Computed values

Compound; Space group; Case; Theory; Remark; Result; expt.
Na4HgCrO5; Cmcm, No. 63; -; PBE+U; -; highest spin magnetic moment among all atomic sites 2.090 μB; -
GeHf2O6; C222, No. 21; +1.5% biaxial strain in the (100) plane, other dimensions held; HSE06@PBE; -; theoretical lowest direct bandgap 6.018 eV; -
ordered In0.75Al0.25Sb; Cm, No. 8; -; PBE0; doubtful: it includes the strain energy of another functional's geometry; E − E(Cm order, 42% unlike pairs) 5.459 meV/atom; -
GdPt3Si; P4/nmm, No. 129; -; PBE+U; -; highest spin magnetic moment among all atomic sites 6.890 μB; -
Ni2InSn; P4mm; at 4 GPa; PET-OMat-S (machine-learned potential); -; volume per atom 16.2 A^3/atom; -
rock-salt AgBr; Fm-3m; -; GFN1-xTB (tight binding); without LO-TO splitting; highest phonon wavenumber at q = 0 (without LO–TO splitting) 65 cm^-1; highest zone-centre phonon = 85 cm⁻¹ (25 K, far-infrared reflection)
WTi3O8; C2/m, No. 12; -; SCAN; doubtful: it includes the strain energy of another functional's geometry; formation energy per atom -3.02 eV/atom; -
RhIr2NbO8; Imm2; -; MACE-MPA-0 (machine-learned potential); -; lowest optical phonon frequency at Γ (imaginary shown as negative) 34.46 cm^-1; -
NiSi; Pmmn, No. 59; -; DFT (PBEsol); -; volume per atom 11.3 A^3/atom; NiSi (Pnma): volume = 12.15 Å³/atom (diffraction)
HfZr; R-3m; -; DFT (PBE); -; elastic-constant Debye temperature T_D 233.7 K; -
Sr2IrO4; I4/mmm, No. 139; at 1.5 GPa; DFT-LDA; -; density of states N(E) averaged over approximately E_F ± 0.2 eV 0.482 states/eV per atom; -
KAlF4; I-4m2; -; PET-MAD-S 1.6 (machine-learned potential); without LO-TO splitting; highest phonon wavenumber at q = 0 (without LO–TO splitting) 787 cm^-1; -
LaIn3; Pm-3m, No. 221; -; DFT (r2SCAN); doubtful; mean Fermi speed 6.166 10⁵ m/s; -
VTaO4; I-4m2, No. 119; -1% biaxial strain in the (110) plane; MACE-MPA-0 (machine-learned potential); -; volume per atom 12.7 A^3/atom; -
HfSiC2; R3m, No. 160; -; DFT (PBEsol); -; "mass density 7.392 g cm⁻³; mean nearest-neighbour distance 1.963 Å; unit-cell parameter a 3.279 Å; lattice parameter c 16.69 Å; mean distance between the hafnium site and the 4 closest atoms 2.121 Å"; -
TiNbGa2; Pmmm; -2.25% biaxial strain in the (001) plane; DFT-LDA; -; lowest optical phonon frequency at Γ (imaginary shown as negative) 108.5 cm^-1; -
TaV2CN2; P3m1, No. 156; on the lattice of TaNb2CN2; DFT (PBE); -; "density of states N(E) averaged over approximately E_F ± 0.2 eV 0.651 states/eV per atom; spin polarization near E_F -5.69 %; highest spin magnetic moment among all atomic sites 0.125 μB"; -
TiMo; Pm-3m, No. 221; -; DFT (r2SCAN); -; volume per atom 15.7 A^3/atom; -
Cs6CoZnCl10; I-42m; -; DFT (PBE); -; magnetic moment 0.17 Bohr magnetons per atom; -
Cs2NaSbCl6 double perovskite; Fm-3m, No. 225; -; DFT (PBEsol); -; theoretical lowest direct bandgap 3.146 eV; -
ZrTi2; P6/mmm, No. 191; -; DFT (r2SCAN); -; volume per atom 19.3 A^3/atom; -
Ba2ScNbO6; P4/mmm, No. 123; -2% biaxial strain in the (001) plane; optB88-vdW; -; theoretical lowest direct bandgap 0.648 eV; -
ordered Ge0.5Si0.5C; P3m1, No. 156; +2.4% biaxial strain in the (11-20) plane; DFT (PBEsol); -; lowest optical phonon frequency at Γ (imaginary shown as negative) 201.2 cm^-1; -
ZnBi2SnO6; R3, No. 146; +1.5% uniaxial strain along [11-20]; MACE-MPA-0 (machine-learned potential); -; volume per atom 14.1 A^3/atom; -